DFT results

With hybrid DFT (HSE06), we obtain for SnZrYC [P-6m2, No. 187] (in the ScZrSnC lattice) a calculated E_gap of 0.0 eV.
Calculations on Fe2Pb2OS2F2 [I4/mmm, No. 139] (biaxially strained by -2% in the (001) plane) with DFT (r2SCAN) yield a max. atomic spin moment m_s of 3.378 μB, a strain energy per atom of 7.722 meV atom⁻¹ and an average in-plane stress (tensile positive) of -3.799 GPa.
Calculations on YLaO3 [P2_1/m, No. 11] with DFT (r2SCAN) yield a lowest zone-centre optic mode frequency (negative when imaginary) of 92.55 cm^-1, an ε_∞ (isotropic average) of 3.531 and a static refractive index n(0) averaged over directions of 1.879.
With mBEEF, we obtain for chalcopyrite ZnSiN2 (biaxially strained by +1% in the (110) plane) a calculated smallest direct gap of 3.888 eV.
Calculations on K2Rb2SeS [Pmn2_1, No. 31] (biaxially strained by -1% in the (010) plane) with CAM-B3LYP yield a calculated E_gap of 5.7 eV.
Calculations on VFeCoAl [F-43m] with DFT (r2SCAN) yield an E_f of -0.3 eV/atom.
Calculations on fluorite-type CoSi2 [Fm-3m] with optB88-vdW yield a calculated E_gap of 0.0 eV.
With r2SCAN+rVV10, we obtain for Cd3LuY2 [P-3m1, No. 164] (remark: doubtful: it includes the strain energy of another functional's geometry) an enthalpy of mixing ΔH_mix from the Pm-3m end members YCd and LuCd of 0.235 meV atom⁻¹.
With DFT (PBEsol), we obtain for CaSb2TiO6 [R3, No. 146] a mean atomic volume of 14 Å3/atom.
With BEEF-vdW, we obtain for Zr3Mg [I4/mmm, No. 139] (remark: without LO-TO splitting) a highest Γ-point phonon frequency of 264 cm^-1.
Calculations on NiMgO2 [Pmmm, No. 47] (under uniaxial strain of -1.5% in the [001] direction) with PBEsol+U yield a max. atomic spin moment m_s of 1.711 μB.
With hybrid DFT (HSE06), we obtain for Cd2HgZnTe4 [P3m1] an E_f of -0.5 eV/atom.
Calculations on Ge3Si2C3 [Fmm2, No. 42] with hybrid DFT (HSE06) yield a lowest zone-centre optic mode frequency (negative when imaginary) of 175.6 cm^-1.
With DFT (r2SCAN), we obtain for PoGa2Te4 [I4/m, No. 87] (remark: without LO-TO splitting) a highest Γ-point phonon frequency of 233 cm^-1.
Calculations on PdRb2AsP [P2_1/m, No. 11] with DFT (PBEsol) yield an E_f of -0.5 eV/atom.
In experiments on V3Ba2O9 (P21), a = 8.117, b = 5.97, c = 9.29 Å (single crystal, single-crystal diffraction, on the paper's own axes). With DFT (r2SCAN), we obtain for V3Ba2O9 [P2_1, No. 4] (under uniaxial strain of +0.75% in the [001] direction) an a-axis length of 8.367 angstrom, a unit-cell parameter b of 5.864 angstrom, a lattice constant c of 9.423 angstrom, a theoretical density of 4.521 g/cm^3, an average distance from each atom to its closest neighbor of 1.836 angstrom and a distance from vanadium to the closest atom in its first coordination shell of 1.650 angstrom.
With PET-MAD-S 1.6 (machine-learned potential), we obtain for NbRb2SeCl5 [I4mm, No. 107] (external pressure of 4 GPa) a mean atomic volume of 25 Å3/atom.
Calculations on V6Sn2O [P-3m1] with DFT (PBEsol) yield a bulk modulus of 173 GPa.
Calculations on Sn2Cd2SSe2Te [Pmm2, No. 25] (in the Sn2Pb2SSe2Te lattice) with PET-MAD-S 1.6 (machine-learned potential) yield a lowest zone-centre optic mode frequency (negative when imaginary) of -82.73 cm^-1.
Calculations on rutile VO2 with DFT (r2SCAN) yield a lowest zone-centre optic mode frequency (negative when imaginary) of -292.4 cm^-1.
Calculations on Sn2SiGeSe8 [P-1] with r2SCAN+D3(BJ) yield a highest zone-center phonon frequency of the computed cell of 348.0 cm^-1 and an enthalpy of mixing ΔH_mix from the C2/m end members SnGeSe4 and SnSiSe4 of -0.072 meV atom⁻¹.
Calculations on BaCu4As2 [Cmmm] (at 10 GPa) with PET-OMAD-S (machine-learned potential) (remark: without LO-TO splitting) yield a highest Γ-point phonon frequency of 293 cm^-1.
With DFT (PBEsol), we obtain for Ca4P2ClBr [P2/m, No. 10] a bulk modulus of 38 GPa.
With r2SCAN+D3(BJ), we obtain for Sr2H4Se3S [Cm, No. 8] a nearest-neighbor distance averaged over S atoms of 1.343 angstrom and a nearest-neighbor distance averaged over Se atoms of 1.460 angstrom.
With DFT (PBEsol), we obtain for Ba2Te2Se3S [Fmm2, No. 42] a density of states N(E) averaged over approximately E_F ± 0.4 eV of 0.197 states/eV per atom and a highest zone-center phonon frequency of the computed cell of 196.9 cm^-1.
Calculations on Ti2HfN2 [Immm, No. 71] with DFT (r2SCAN) yield a density of states N(E) averaged over approximately E_F ± 0.2 eV of 0.387 states/eV per atom.
Calculations on NiSrGe2 [R-3m, No. 166] with MACE-MPA-0 (machine-learned potential) yield an E_f of -0.5 eV/atom.
Experimentally, NbLiO3 (R3c) has an optical gap of 3.85 eV (optical absorption). With GW (G₀W₀@PBEsol), we obtain for trigonal NbLiO3 a calculated E_gap of 5.3 eV.
With DFT (PBEsol), we obtain for ZnCd2MgS3O [Pm, No. 6] a CBM effective mass of 0.14 m₀.
Calculations on SrCuSn [P63/mmc] (on the lattice of SrCuGe) with M06-SX yield a calculated E_gap of 0.0 eV.
When Al2BaO4 (P63) is measured, the optical gap is 6.5 eV (roughly, at 10 K, by ultraviolet excitation spectroscopy, on a powder). With DFT (PBEsol), we obtain for Al2BaO4 [Ama2, No. 40] a calculated E_gap of 3.9 eV.
Calculations on PdSi2 [I4/mcm, No. 140] with hybrid DFT (HSE06) (remark: without LO-TO splitting) yield a highest Γ-point phonon frequency of 402 cm^-1.